Calculated properties

TlGaSe2 (I4/mcm), (100) surface, 3.9 Å film | DFT (LDA) | surface energy γ 0.33 J/m²
orthorhombic Ni₃Sb(100) slab, film 6.4 angstroms in thickness | DFT-PBE | surface energy γ 1.16 J/m²
Cr₂SbTe(11-20) slab (No. 187), film 4.0 angstroms in thickness | DFT (LDA) | E_vac − EF 4.65 eV
ScTe (scandium monotelluride) (No. 194), Y substituting for Sc (Y_Sc), doped with 6.25% yttrium | DFT-r2SCAN | near-Fermi-level density of states (DOS, window half-width ≈ 0.4 eV) 0.617 states/eV per atom
intermetallic TaW (No. 65), Hf substituting for Ta (Hf_Ta), substituted fraction x = 1/16 | DFT-r2SCAN | near-Fermi-level density of states (DOS, window half-width ≈ 0.4 eV) 0.750 states/eV per atom
LaFeSi (lanthanum iron silicide) (No. 129), (100)-oriented surface, film 10.1 angstroms in thickness | DFT-PBE (remark: doubtful) | theoretical electronic band gap 0.00 eV
norsethite BaMgC₂O₆(11-20) slab (No. 166), film 7.5 angstroms in thickness | DFT-PBEsol | surface energy γ 0.85 J/m²
Mg2SnSiN4 (I-4), (100) surface, 11.8 Å film | PBE+D3 (remark: doubtful: it includes the strain energy of another functional's geometry) | surface energy γ 3.09 J/m²
CaInAl2As (P3m1), (11-20) surface, 8.8 Å film | DFT-PBE | mean NN distance 2.731 Å | geometric slab thickness excluding atomic radii 6.843 Å | shortest interatomic contact 2.582 Å
In₃GaSe₄ (indium gallium selenide) (No. 11) | PET-OMat-S+D3(BJ) (machine-learned potential) | lowest q = 0 optical phonon frequency ν_opt (minus sign if imaginary) 17.55 cm-1
GeSiO4 (Pc) | DFT-PBEsol | V/N 15.3 A^3/atom
C (carbon) (No. 69), isolated sheet, 4 monolayers | DFT-HSE06 | E_vac − EF 4.27 eV [expt.: C (graphene monolayer, P63/mmc): work function 4.4 eV (monolayer, UPS)]